First-principles data

Q: What does HSE06 give for the Pt_i defect in low quartz (SiO2) (charge -1, spin 1/2, about C1 symmetry, nucleus: Si with 4 O at 1.66 to 1.86 Å and 1 Pt at 2.20 Å, 2.2 Å from the atom with the most spin) (remark: this charge is never the stable one)?
A: The N↑ − N↓ in the atom's Voronoi cell is 0.056 electrons, the PAW-sphere s spin population of the atom is 0.010 electrons, the atomic p spin population ρ_p (PAW sphere) is 0.014 electrons and the atomic d spin population ρ_d (PAW sphere) is 0.005 electrons.

Task: estimate the HSE06 result for C on Al's site next to a vacancy of Al in α-Al2O3 [R-3c] (charge +3, spin 5/2, about C1 symmetry, nucleus: O with 3 Al at 1.89 to 2.00 Å, with the most spin, mean of 3 alike).
Answer: ¹⁷O principal hyperfine coupling constant (smallest in magnitude) 12.4 MHz, principal component of A(¹⁷O) with the second-largest magnitude 13.7 MHz, principal component of A(¹⁷O) with the largest absolute value -59.1 MHz and core correction A_1c to the ¹⁷O Fermi-contact hyperfine coupling 20.8 MHz

Task: estimate the r²SCAN+rVV10 result for a free-standing (110) slab of polar orthorhombic (Pca21) ZrO2 with 8 cation layers (polar axis c, with 3 H2O taken up on each face per 37 Å² cell) (remark: not checked against measurements).
Answer: mean QTAIM charge of the cations in cation plane 1 from the surface (top and bottom averaged) 2.70 e, mean QTAIM charge of the cations in cation plane 2 from the surface (top and bottom averaged) 2.68 e, mean QTAIM charge of the cations in cation plane 3 from the surface (top and bottom averaged) 2.68 e and mean QTAIM charge of the cations in cation plane 4 from the surface (top and bottom averaged) 2.68 e

Q: What does HSE06 on r²SCAN geometries give for an In atom (bonded to 5 O; 3.24 Å from the defect) at an O vacancy holding two H (charge +2; as one H on metal and a hydroxyl; the missing O was bonded to 4 In; nearest metals In at 2.1 Å, In at 2.2 Å, In at 2.3 Å, In at 2.3 Å and In at 3.4 Å) in amorphous In-Ga-Zn-O (In:Ga:Zn = 10:1:1) (remark: such values missed their lab check, which had only other elements; a learned potential made the glass; the sign means little, as η is near 1)?
A: The ¹¹⁵In quadrupolar coupling constant C_Q is 202 MHz.

Task: estimate the PBEsol ΔSCF on r²SCAN+rVV10 geometries result for a C atom (in C10H9Ru; bonded to 2 C and Ru, and to 3 Co of the surface) of reacted RuCp2 (split into C10H9Ru (on Co) and H (on Co)) on adsorbate-free Co(0001) (coverage 1.19 per nm²) (remark: its lab check passed, but had no case like this; other products may be lower).
Answer: C 1s BE (vs. E_F, one-point calibration to experiment) 284.48 eV

Q: What does RPBE give for CH3 adsorbed on bare Mo(110) (coverage 0.89 per nm², intact)?
A: The shortest adsorbate–surface C–Mo distance is 2.31 angstrom.

Q: What does HSE06 give for H on O's site in alpha-quartz GeO2 [P3121]?
A: The d_min(H–Ge), q = +1 is 1.51 angstrom, the H off-site displacement, q = +1 is 0.16 angstrom, the d_min(H–Ge), q = 0 is 1.71 angstrom, the H off-site displacement, q = 0 is 0.20 angstrom, the d_min(H–Ge), q = -1 is 1.53 angstrom and the H off-site displacement, q = -1 is 0.46 angstrom.

Q: What does HSE06-D3(BJ)//r²SCAN+rVV10 give for tricarbonyl(trimethylenemethane)ruthenium adsorbed on a full inhibitor layer of bis(dimethylamino)dimethylsilane (bound by SiMe2(NMe2)2 + H* → SiC4H12N* + C2H7N; 2.0 per nm²), less one molecule per cell, on amorphous TiO2 with 4.1 OH per nm² (1.46 nm² cell) (remark: not checked against measurements; one patch of a glass that a learned potential made)?
A: The molecular adsorption energy (negative if bound) is -0.88 eV.

Task: estimate the HISS result for As_Si–C_Si in Si (net spin 0 μB at charge +1 and 1 μB at charge 0) (remark: the pair isn't bound at some charges; this method missed its lab check).
Answer: ε(+/0) − E_v 0.77 eV and donor ionization energy (+/0) 0.65 eV

Task: estimate the HSE06 on r²SCAN geometries result for a Ga atom (bonded to 4 O at 1.80 to 1.93 Å) in reduced-density amorphous InGaZnO4 (ρ = 5.24 g cm⁻³) (defect-free, quenched sample 3) (remark: such values missed their lab check; a learned potential made the glass).
Answer: ⁷¹Ga QCC (C_Q) 20.0 MHz

Q: What does r²SCAN+rVV10 give for bis(ethylcyclopentadienyl)ruthenium adsorbed on a full inhibitor layer of hexamethyldisilazane (bound by SiMe3(NHSiMe3) → Si2C6H18N* + ½ H2; 1.7 per nm²) on clean TiN(100) (1.78 nm² cell) (remark: not checked against measurements; its electronic state is in doubt)?
A: The molecular adsorption energy (negative if bound) is -1.05 eV.

Q: What does r2SCAN give for B substituting for Si at the (211) twin boundary in C11b MoSi2 (substituting for Si 1.2 Å from the boundary plane, one solute atom per 0.85 nm²) (remark: not checked against measurements)?
A: The solute segregation energy, referenced to a substitutional site in bulk MoSi2 (negative values favour segregation) is -0.51 eV.

Q: What does optB88-vdW//rev-vdW-DF2 give for the reaction SiH4* + Cl* → SiH3* + HCl* on Rh(111) precovered with 6.0 Cl per nm² (1.01 nm² cell) (remark: not checked against measurements; a pose with a barely broken bond is lower; an adsorbed state may be short-lived; it may split as it lands; a bond is so stretched that an adsorbate may be little more than its pieces)?
A: The ΔE_r (each adsorbed species calculated separately) is -0.01 eV.

Q: What does optB88-vdW//rev-vdW-DF2 give for the reaction H2* → 2 H* on Ru(0001) precovered with 2.9 tmm per nm² (1.02 nm² cell, tmm: trimethylenemethane) (remark: the same calculation in rev-vdW-DF2 missed its lab check on clean surfaces' barriers; an adsorbed state may be short-lived)?
A: The forward barrier E_a,fwd, referenced to the adsorbed reactant is 0.07 eV.

Q: What does detailed balance with unit sticking on RPBE//rev-vdW-DF2 give for surface-bound AlH2Cl on aluminum-terminated Al3Ta(110) (remark: the same calculation in rev-vdW-DF2 missed its lab check on binding energies)?
A: The log10 of the desorption rate constant in s⁻¹ at 200 °C is 0.5, the log10 of the desorption rate constant in s⁻¹ at 300 °C is 3.4 and the log10 of the desorption rate constant in s⁻¹ at 400 °C is 5.4.

Q: What does a collision-limit estimate on ωB97M-V//PBE0-D3(BJ) give for the gas-phase reaction Hf(OMe)3(SH) → Hf(OMe)3 + SH (remark: not checked against measurements)?
A: The log₁₀ of the upper-bound high-pressure-limit rate coefficient in s⁻¹ at 200 °C is -25.1, the log₁₀ of the upper-bound high-pressure-limit rate coefficient in s⁻¹ at 300 °C is -17.3 and the log₁₀ of the upper-bound high-pressure-limit rate coefficient in s⁻¹ at 400 °C is -11.9.

Task: estimate the HSE06 on r²SCAN geometries result for an H atom (neighbours Ga at 1.61 Å (which has 3 O), Zn at 1.85 Å (3 O); nearest O at 2.78 and 2.86 Å) at an O vacancy holding one H (charge +1; as H on metal; the missing O was bonded to 1 Ga and 2 Zn; nearest metals Ga at 1.9 Å, Zn at 2.0 Å, Zn at 2.8 Å, Zn at 3.0 Å and Zn at 3.3 Å) in amorphous In-Ga-Zn oxide (In:Ga:Zn = 2:1:1) (remark: such values missed their lab check, which had only other elements; a learned potential made the glass).
Answer: ²H quadrupole coupling C_Q (eQV_zz/h) 0.075 MHz and EFG asymmetry parameter η 0.24

Task: estimate the r2SCAN result for an O atom (bonded to 2 In and 2 Zn at 1.95 to 2.26 Å) in amorphous In-Ga-Zn-O (In:Ga:Zn = 4:2:3) (defect-free, quenched sample 2) (remark: such values missed their lab check; a learned potential made the glass).
Answer: nuclear quadrupole coupling constant C_Q of ¹⁷O -2.00 MHz and EFG asymmetry parameter η 0.34

Task: estimate the rev-vdW-DF2 result for orthorhombic CoB [No. 62].
Answer: average volume per atom 7.7 Å³/atom
Measurements on it find a volume of 7.86 Å³/atom (diffraction).

Q: What does r²SCAN+rVV10//rev-vdW-DF2 give for the reaction NiCp(NO)(g) + 2 Al(CH3)3(g) → NiAl(s) + Al(CH3)2Cp(g) + HCN(g) + CO(g) + 3/2 H2(g) + 2 CH4(g) (remark: this method missed its lab check, putting depositions too far uphill)?
A: The ΔE_rxn (electronic) is -1.55 eV, the Gibbs free energy of reaction at 200 °C and 1 bar partial pressure of each gas is -3.72 eV, the Gibbs free energy of reaction at 300 °C and 1 bar partial pressure of each gas is -4.10 eV and the Gibbs free energy of reaction at 400 °C and 1 bar partial pressure of each gas is -4.49 eV.

Task: estimate the optB88-vdW//rev-vdW-DF2 result for the reaction Co(tmeda)Cl2* + Si* → Co(tmeda)Cl* + SiCl* on Co/Si-terminated CoSi(100) precovered with 14.1 Si per nm² (1.56 nm² cell, tmeda: tetramethylethylenediamine) (remark: the same calculation in rev-vdW-DF2 missed its lab check on clean surfaces' barriers; the surface itself rearranges; an adsorbed state may be short-lived).
Answer: barrier height from the separately adsorbed reactants 0.47 eV

Task: estimate the r²SCAN+rVV10 result for the band of the rock of NH2 bonded to Si (the lower in wavenumber of 2 such; one mode per cell) at the reacting site after the step N-H* + HfCp(NMe2)3 → N-Hf(C5H5)(NMe2)2* + HNMe2 on β-Si3N4(0001) surface terminated with 6.0 NH2 and 6.0 NH per nm² (1.5 nm² cell) (remark: the product may have lower forms; less sure, as it couples to atoms that were held).
Answer: participation of the named motion in the band 78 %

Task: estimate the r²SCAN with semicore states result for an O atom (bonded to 2 Ga and 1 Zn at 1.89 to 1.92 Å) in amorphous Ga-Zn oxide (Ga:Zn = 1:2) (defect-free, quenched sample 1) (remark: such values missed their lab check; a learned potential made the glass).
Answer: nuclear quadrupole coupling constant C_Q of ¹⁷O -3.31 MHz

Q: What does r²SCAN+rVV10 give for Ir(111) + 1.3 Br/nm² (adsorbed on the bare surface) (0.76 nm² cell)?
A: The number of severed backbonds in the slab cell is 0.0.

Task: estimate the r²SCAN + Boltzmann transport with a constant mean free path result for body-centered cubic Mg (r2SCAN structure) (remark: this method missed its lab check; the lattice has imaginary phonons at 295 K in one or more functionals; the bands' parts of the mean Hall coefficient nearly cancel, so unequal scattering could change even its sign).
Answer: single-band carrier concentration at 295 K from the absolute value of the mean R_H 11.0 ×10²² cm⁻³ and Hall mobility at 295 K divided by the mean free path in nm 0.626 cm²/(V s)

Q: What does ωB97M-V//ωB97X-D3(BJ) give for the formation of CoCl and SiH3Cl from CoCl2 and SiH3 via gas-phase abstraction (remark: this method missed its lab check on activation energies; the saddle lies below the separated products; part of the path wasn't followed, so the barrier may be higher)?
A: The transition-state enthalpy at 298 K (relative to the separated reactants, triplet path) is -132.1 kJ/mol.

Q: What does r2SCAN give for an O atom (bonded to 3 Ga at 1.83 to 1.98 Å) (the higher in coupling of 2 such) in Ga2O3 (amorphous) (defect-free, quenched sample 1) (remark: such values missed their lab check; a learned potential made the glass)?
A: The nuclear quadrupole coupling constant C_Q of ¹⁷O is 5.97 MHz and the EFG asymmetry parameter η is 0.53.

Q: What does r²SCAN on HSE06 geometries give for the Mo_i defect in baddeleyite-type HfO2 (charge +1, spin 1/2, about C1 symmetry, nucleus: O with 1 Mo at 2.10 Å and 3 Hf at 2.10 to 2.18 Å, 2.1 Å from the atom with the most spin)?
A: The ¹⁷O quadrupolar coupling constant C_Q is -2.09 MHz and the N↑ − N↓ in the atom's Voronoi cell is 0.024 electrons.

Task: estimate the ωB97X-D3(BJ) result for the gas-phase abstraction SiH3CH3 + OH → SiH2CH3 + H2O.
Answer: reaction entropy change ΔS at 298 K and a pressure of 1 bar 17.7 J/(mol K) and ΔZPE of reaction 7.9 kJ mol⁻¹

Task: estimate the B2GP-PLYP-D3(BJ)//ωB97X-D3(BJ) result for the gas-phase dissociation Hthd → thd + H (parent molecule: 2,2,6,6-tetramethyl-3,5-heptanedione (enol), thd: the neutral radical of the 2,2,6,6-tetramethyl-3,5-heptanedionato ligand) (remark: not checked against measurements).
Answer: ΔE_diss(0 K) 4.16 eV

Q: What does transition-state theory on optB88-vdW//r²SCAN+rVV10 give for MoO2Cl2 adsorbed on a full inhibitor layer of ethanol (bound by EtOH → C2H5O* + ½ H2; 4.7 per nm²), less one molecule per cell, on clean copper (111) surface (1.48 nm² cell, gas at 10 Pa) (remark: not checked against measurements; a better pose may have been missed; the inhibitors move aside, over an unknown barrier; with estimated vibrations)?
A: The common logarithm of the fraction of sites occupied by the intact molecule at equilibrium at 400 °C, disregarding reactions is -3.3.

Task: estimate the r²SCAN-D4//ωB97X-D3(BJ) result for the gas-phase dissociative electron attachment e⁻ + Mo(NtBu)2Me2 → Mo(NtBu)2Me + CH3⁻ (remark: not checked against measurements).
Answer: 0 K thermochemical limit for the reaction 2.96 eV